Calculated properties

crystal	symmetry	observed	theory	average volume per atom [Å³/atom]
CoSi2	P6/mmm	CoSi2 (Fm-3m): volume = 12.87 Å³/atom (diffraction)	GGA-PBE	12.6